Computed values

Formula	Space group	System	Theory	Remark	Result	observed
tetragonal Fe2Co3Ni3	No. 115	under +1.5% shear between [110] and [001]	DFT-PBEsol	-	magnetization M 1.47 μB/atom	-
monoclinic Sn4Se5S3	No. 8	(010) biaxial strain, ε = +1%	PET-MAD-S 1.6 (machine-learned potential)	-	E_strained − E_unstrained 1.256 meV/atom; avg. in-plane stress (+ = tension) 0.801 GPa	-
monoclinic SnZn3Se2Te2	No. 6	-	rev-vdW-DF2	-	V/N 24.1 Å^3/atom	-
orthorhombic tantalum(V) oxide	No. 65	-	DFT-PBE	doubtful	electron effective mass m* 0.42 mₑ	-
tetragonal Nb4WSi	No. 124	-	MACE-MPA-0 (machine-learned potential)	-	single-crystal elastic constant C44 66.96 GPa; ν_VRH 0.359; longitudinal wave speed cL in a polycrystal 5.139 km s⁻¹; transverse wave speed cT in a polycrystalline solid 2.408 km s⁻¹; Debye characteristic temperature from elastic data 311.2 K	-
rhombohedral aluminum monophosphide	No. 166	-	DFT-PBEsol	-	single-crystal elastic constant C33 176.4 GPa; single-crystal elastic constant C44 32.20 GPa; ν_VRH 0.273; estimated Vickers hardness (empirical correlation) 6.229 GPa; longitudinal wave speed cL in a polycrystal 7.630 km s⁻¹; transverse wave speed cT in a polycrystalline solid 4.266 km s⁻¹	AlP (zincblende, F-43m): Vickers hardness = 9.4 GPa
cubic dilithium tungstate	No. 227	(001) biaxial strain, ε = -1.2%	DFT-PBEsol	-	V/N 10.6 Å^3/atom	unstrained Li2WO4 (C2/c): volume = 10.36 Å³/atom (diffraction)
monoclinic AlB3N3P	No. 8	-1% uniaxial deformation along [001]	DFT (LDA)	-	average DOS within approximately ±0.4 eV of the Fermi level 0.114 states/eV per atom; E_strained − E_unstrained 0.983 meV/atom; uniaxial tensile stress (negative in compression) -3.540 GPa	-
tetragonal Pb2TiSnO6	No. 123	with the lattice vectors of Ba2TiSnO6	SCAN	-	computed VBM–CBM gap 2.10 eV	-
trigonal MgZn5S6	No. 156	-	DFT-PBEsol	-	formation energy per atom -0.92 eV atom⁻¹	-
hexagonal WMo3S8	No. 187	-	GFN1-xTB (tight binding)	doubtful: it relaxed to a cell whose proportions differ from the given one's by over 8%	electron effective mass m* 0.90 mₑ	-
hexagonal HfMoN2	No. 187	-	DFT-PBE	-	lattice constant a 2.981 Å; c-axis lattice parameter 11.48 Å; crystal density 11.37 g/cm³; ⟨dNN⟩ 2.234 Å; shortest Hf nearest-neighbour distance 2.259 Å; longest Hf bond length in the first coordination shell 2.268 Å	-
YNbO4	P-4m2	at 16 GPa	HSEsol	-	computed smallest valence-to-conduction band gap at the same k-point 3.410 eV	YNbO4 (monoclinic fergusonite, C2/c) at ambient pressure: band gap = 4.55 eV (powder, UV-vis diffuse reflectance)
Ruddlesden-Popper barium orthoplumbate	No. 139	under +3.6% shear between [001] and [110]	DFT-PBE	-	⟨dNN⟩ 2.290 Å	-
rhombohedral bismuth scandium oxide	No. 160	-	PET-OMat-S (machine-learned potential)	-	V/N 15.1 Å^3/atom	BiScO3 (C2): volume = 13.73 Å³/atom (diffraction)
tetragonal Hf2NbTiO8	No. 111	uniaxial [001] strain of +1.6%, laterally clamped	DFT-PBE	-	magnetization M 0.08 μB/atom	-
TiIrCoAl	P4mm	-	SevenNet-0 (machine-learned potential)	-	V/N 13.4 Å^3/atom	-
anatase (titanium(IV) oxide)	-	-	LDA (VWN)	-	electron effective mass m* 0.56 mₑ	electron mass = 1 m_e (anatase, single crystal)
monoclinic Cd2SSe	No. 8	-	HSE06@PBE	-	computed VBM–CBM gap 1.53 eV	-
rhombohedral Ga2TeSe	No. 160	(0001) biaxial strain, ε = +1%	DFT (LDA)	-	wavenumber of the lowest-lying optical phonon at the Brillouin zone centre (negative if imaginary) 50.83 cm⁻¹	-
rhombohedral scandium orthoaluminate	No. 161	-	DFT-PBEsol	-	lattice constant a 5.067 Å; c-axis lattice parameter 13.17 Å; crystal density 4.081 g/cm³; ⟨dNN⟩ 1.913 Å	ScAlO3 (perovskite, Pnma): density = 4.28 g/cm³
tetragonal ScVZn2	No. 123	-	MACE-MPA-0 (machine-learned potential)	-	V/N 16.3 Å^3/atom	-
tetragonal SnBi2Te4	No. 119	-	DFT-PBE	-	V/N 35.9 Å^3/atom	-
orthorhombic GaAl3As4	No. 38	(100) biaxial strain, ε = -1.2%	GFN1-xTB (tight binding)	-	E_strained − E_unstrained 2.354 meV/atom; avg. in-plane stress (+ = tension) -1.408 GPa	-
rhombohedral LiInPCl	No. 160	at p = 2 GPa	DFT (LDA)	-	computed smallest valence-to-conduction band gap at the same k-point 1.278 eV	-
hexagonal HfTiN2	No. 187	-	DFT-PBE	-	wavenumber of the lowest-lying optical phonon at the Brillouin zone centre (negative if imaginary) 181.2 cm⁻¹	-
tetragonal K2TaVO6	No. 123	-	DFT-r2SCAN	doubtful: the gap is so narrow that the bands may be inverted	electron effective mass m* 0.37 mₑ	-
monoclinic Fe2CoPdNi4	No. 12	-	LDA (VWN)	-	magnetization M 1.27 μB/atom	-
tetragonal CdSnO2	No. 129	at p = 3 GPa	rev-vdW-DF2	-	hole eff. mass (directional harmonic avg.) 0.758 mₑ	-
tetragonal CsInClBr	No. 99	-	MACE-MPA-0 (machine-learned potential)	-	wavenumber of the lowest-lying optical phonon at the Brillouin zone centre (negative if imaginary) -46.00 cm⁻¹	-
orthorhombic SbB7P8	No. 25	-	r2SCAN+rVV10	-	average DOS within approximately ±0.4 eV of the Fermi level 0.225 states/eV per atom	-
alpha-Ga2O3	R-3c	+3% biaxial strain in the (0001) plane, other dimensions held	DFT-PBEsol	-	⟨dNN⟩ 1.976 Å; shortest Ga nearest-neighbour distance 1.976 Å; longest Ga bond length in the first coordination shell 2.118 Å	-